Formula; Symmetry; Case; Functional; Remark; Result; experiment
rhombohedral MoS₂; -; -; GFN1-xTB (tight binding); doubtful: it relaxed to a cell whose proportions differ from the given one's by over 8%; V/N 17.8 A^3/atom; volume = 17.68 Å³/atom (diffraction)
trigonal ordered GaSe₀.₇₅S₀.₂₅; P3m1; neutral native sulfur interstitial, under -2.4% of biaxial strain in the (0001) plane, 32-atom cell; HSE06@PBE; -; "calculated widest DOS gap near the Fermi level EF 1.688 eV; calculated energy gap between occupied and unoccupied states 1.688 eV"; -
trigonal In₅GaN₆; P31m; -; r2SCAN+rVV10; -; "calculated widest DOS gap near the Fermi level EF 0.282 eV; calculated energy gap between occupied and unoccupied states 0.282 eV"; -
monoclinic SnSSe; C2/m; ultrathin sheet, 1 layer; HSE06@PBE; -; calculated minimum direct energy gap 1.771 eV; -
rhombohedral RhCo₃Si₄; R3; silicon-site arsenic (next to 6 Co, 1 Rh and 6 Si), 1 in 16; GGA-PBEsol; doubtful: it includes the strain energy of another functional's geometry; substitution energy 1.41 eV; -
monoclinic ordered SnSe₁.₂₅S₀.₇₅; Cm; -; LDA; doubtful: the gap is so narrow that the bands may be inverted; hole eff. mass (directional harmonic avg.) 0.719 m₀; -
monoclinic Sn₃S₂Se₄; Cm; -; PBE+D3(BJ); -; V/N 24.5 A^3/atom; -
orthorhombic Si₈CGe₇; Amm2; germanium-site antimony (site 2 of 4), 14.3% Sb; MS2; -; near-Fermi-level density of states (DOS, window half-width ≈ 0.4 eV) 0.145 states/eV per atom; -
monoclinic Ga₃AsP₂O₁₂; C2; -; r²SCAN; -; V/N 13.1 A^3/atom; -
1T-PtTe₂ (101̄0) surface; -; 14.0 Å film; WC; -; work function φ 4.91 eV; PtTe2 (1T, P-3m1): work function = 4.65 eV (single crystal, (001) face, ultraviolet photoelectron spectroscopy)
cubic Si₄Ge₃C; P4̄3m; -; GGA-PBEsol; -; near-Fermi-level density of states (DOS, window half-width ≈ 0.4 eV) 0.106 states/eV per atom; -
rhombohedral GeBiSbTe₄; R3m; ultrathin sheet, 1 layer; r2SCAN+rVV10; doubtful: it includes the strain energy of another functional's geometry; formation energy from the elements -0.10 eV/atom; -
Bi4InGaSb2Te12; Pm; -; LDA; -; V/N 31.6 A^3/atom; -
monoclinic Bi₄Sb₄S₆TeSe₅; Pm; -; LDA; -; calculated band-gap energy 0.16 eV; -
tetragonal CsTlClBr; P4mm; -; HSE06; -; "calculated widest DOS gap near the Fermi level EF 3.836 eV; calculated energy gap between occupied and unoccupied states 3.836 eV"; -
ZrS2; -; sheet; PW91; -; ionization energy 6.42 eV; -
sinoite (Si₂N₂O); -; silicon-site antimony, 1 in 12; GGA-PBEsol; -; "total spin moment ms of the cell 1 μ_B; largest local magnetic moment (spin contribution) 0.192 μ_B"; -
Cu4OS; P-43m; -; SevenNet-l3i5 (machine-learned potential); -; V/N 16.2 A^3/atom; -
rhombohedral CuInO₂ (112̄0) surface; R3m; 6.9 Å film; r²SCAN; -; electron affinity (EA) 4.65 eV; -
tetragonal LaNbO₄ (001) surface; I4₁/a; 8.8 Å film; r²SCAN; -; surface energy per unit area 0.81 J m⁻²; -
orthorhombic GaTeCl; Pnnm; ultrathin sheet, 3 layers; PBEsol+D3(BJ); -; ionization energy 6.29 eV; -
orthorhombic ordered Cd₀.₇₅Zn₀.₂₅O; Pmmm; -; GGA-PBEsol; -; formation energy from the elements -1.10 eV/atom; -
hexagonal Sr₄AlGa₃Ge₄; P6̄m2; -; SevenNet-l3i5 (machine-learned potential); -; formation energy from the elements -0.52 eV/atom; -
monoclinic CuAl₆ (100) surface; C2/m; 4.4 Å film; GGA-PBE; -; work function φ 4.32 eV; -
SiC; C2/m; O substituting for C, 1 in 14; PBE+D3(BJ); -; calculated energy gap between occupied and unoccupied states 0.000 eV; -
BC8 C; -; substitutional boron, 1 in 32; r²SCAN; -; "lattice parameter along the a axis 4.485 angstrom; average of the 4 shortest interatomic distances from the doping site 1.633 angstrom; change in cell volume per atom 0.839 %"; -
monoclinic VMoCo₂Ni₂; C2; -; PBE+D2; doubtful: it includes the strain energy of another functional's geometry; formation energy from the elements -0.05 eV/atom; -
epsilon-Au₃In; -; indium-site cadmium, 25% Cd; r²SCAN; -; near-Fermi-level density of states (DOS, window half-width ≈ 0.4 eV) 0.297 states/eV per atom; -
SbInSeTe₂; -; neutral tellurium vacancy (next to 3 Sb) in a sheet, 35-atom cell; HSE06; -; "calculated widest DOS gap near the Fermi level EF 0.495 eV; calculated energy gap between occupied and unoccupied states 0.495 eV"; -
monoclinic Hf₅NbC₆ (010) surface; C2/m; 4.9 Å film; r²SCAN; -; work function φ 3.49 eV; -
rhombohedral BiSbSe₃; R3m; ultrathin sheet, 1 layer; GGA-PBE; -; ionization energy 5.61 eV; -
rhombohedral CuInSSe (112̄0) surface; R3m; 8.0 Å film; HSE06; -; calculated minimum direct energy gap 1.221 eV; bulk CuInSSe (alloy, I-42d): band gap = 1.2 eV